Computed values

Q: What does HSE06@PBE give for HGaO2 [Pnnm, #58]?
A: The calculated smallest valence-to-conduction band gap at the same k-point is 5.143 eV.
In experiments on HGaO2 (α, Pnma), the optical gap is 5.27 eV (direct allowed transition, sol-gel dip-coated film on quartz, UV-VIS absorption).

Task: estimate the DFT-PBE result for Fe4Pt3Pd intermetallic [Cmmm, #65].
Answer: cell volume per atom 13.9 Å3/atom

Q: What does DFT-PBEsol give for AlBAs2 [Cm, #8] (biaxially strained by +0.5% in the (001) plane)?
A: The near-Fermi-level density of states (DOS, window half-width ≈ 0.4 eV) is 0.158 states/eV per atom, the ΔE vs. the undeformed cell is 0.366 meV/atom and the avg. in-plane stress (+ = tension) is 0.565 GPa.

Task: estimate the DFT-PBEsol result for SnGeO4 [P21/c, #14] (biaxially strained by -1.6% in the (001) plane).
Answer: lattice parameter along the a axis 4.829 Å, cell length b 4.832 Å, c lattice constant 4.993 Å, density ρ 7.292 g/cm³, average distance from each atom to its closest neighbor 1.909 Å and distance from germanium to the closest atom in its first coordination shell 1.844 Å

Q: What does PBE+D3(BJ) give for AlPS4 (aluminum thiophosphate) [P222, #16]?
A: The density ρ is 2.113 g/cm³, the average distance from each atom to its closest neighbor is 2.098 Å, the lattice parameter along the a axis is 5.637 Å, the cell length b is 5.640 Å, the c lattice constant is 9.205 Å and the smallest separation between any aluminum atom and another atom is 2.249 Å.
Experiment gives it a = 5.61, b = 5.67, c = 9.05 Å (diffraction, on the paper's own axes).

Task: estimate the DFT-PBEsol result for TiSi4C5 [R3m, #160].
Answer: lattice parameter along the a axis 3.113 Å, c lattice constant 38.72 Å, density ρ 3.376 g/cm³, average distance from each atom to its closest neighbor 1.901 Å, distance from carbon to the closest atom in its first coordination shell 1.881 Å and maximum distance from C to its first-shell neighbors 2.058 Å

Q: What does HSE06@PBE give for Y2GaBN4 [P3m1, #156]?
A: The calculated smallest valence-to-conduction band gap at the same k-point is 2.147 eV.

Task: estimate the DFT-PBE result for Pd2Zn intermetallic [Cmcm, #63] (under 8 GPa).
Answer: cell volume per atom 14.1 Å3/atom